DFT results

| formula | symmetry | system | method | remark | result | measured |
|---|---|---|---|---|---|---|
| beta-lead dioxide | - | (210)-oriented surface | r2SCAN+rVV10 | - | surface energy γ 1.2 J/m² | - |
| Ti5AlGe2 | Cmcm | interstitial He | DFT-r2SCAN | - | He–host binding energy for a single guest atom -2.10 eV; ΔV on adding one He atom 5.0 Å^3; M_tot(host cell + one He atom) − M_tot(host cell) 0.00 μ_B | - |
| TaAs | I41md | - | DFT-r2SCAN | - | net magnetization 0.0 μB/atom | - |
| Heusler Cu2ZrAl | Fm-3m | compare: elements | RPBE | - | V_RPBE 15.64 Å^3/atom; E_form (GGA-RPBE) -0.357 eV/atom | - |
| Ti3Pt5 | Ibam | - | DFT-r2SCAN | - | mean atomic volume 15 Å^3/atom | volume 15.21 Å³/atom (diffraction) |
| hexagonal AcSi2 | No. 191 | (11-21)-oriented surface | DFT-PBE | - | work function 3.0 eV | - |
| layer of silicon 20 nm thick, doped with 7.5×10²⁰ cm⁻³ phosphorus on a substrate with 1×10¹⁸ cm⁻³ boron and held at 1250 °C for 0.0054 s with the interstitial concentration scaled by a factor of 0.68 | - | - | VASP (r2SCAN) with the Fermi model | - | drive-in length 15.8 nm; R_sh 183 Ω/sq; profile abruptness at X_j 1.33 nm/decade; active dopant concentration at the surface 33.0 10¹⁹ cm⁻³ | - |
| tetragonal bismuth oxychloride | No. 129 | - | DD-r2SCANH with spin-orbit coupling | - | lowest direct band-to-band transition energy minus band gap in DD-r2SCANH 0.49 eV | - |
| PaUAs4 | Pmma | - | DFT-r2SCAN | - | maximum magnetic moment on an individual atom 1.93 μ_B; μ_0M 0.00 T; spin polarization ratio at the Fermi energy (absolute value) 0.0 %; FM stabilisation energy against the most favourable competing order -6 meV per magnetic atom | - |
| trigonal Li4B3N3Te2 | No. 150 | (0001)-oriented surface | r2SCAN+rVV10 | - | depth of the valence band maximum below the vacuum level in semilocal DFT 4.12 eV; electron affinity (semilocal DFT) 1.18 eV | - |
| cubic K4Ca(CN2)3 | No. 229 | - | DFT-HSE06 | - | calculated E_g^dir 5.22 eV; density ρ 2.34 g/cc; energy relative to the most stable decomposition products 35 meV atom⁻¹ | - |
| TiN: the TiN(001) surface with 1 Cl and 2 O added, and 1 N removed, structure 9420ba | - | - | Our DFT code (PBEsol) | - | energy difference ΔE with respect to the starting configuration 1.84 eV | - |
| tetragonal Ba3CaTb8Pd4O20 | No. 79 | - | DFT-HSE06 | 4f moments left out | net magnetization 0.0 μB/atom | - |
| negatively charged NV center in diamond with a cap germanium atom and a side silicon atom at a strain of (+2, +2, −2)% | - | - | Our DFT code (PBE, 216 sites) | - | D_ZFS 1899 MHz; isotropic hyperfine coupling of ¹³C at C1 127 MHz; dipolar coupling constant b for ¹³C on site C1 24.9 MHz | - |
| monoclinic Ac2CoRu3B4 | No. 5 | - | DFT-r2SCAN | - | mean atomic volume 15 Å^3/atom | - |
| NaLiPtSb | F-43m | - | r2SCAN+rVV10 | - | formation enthalpy -0.5 eV/atom | - |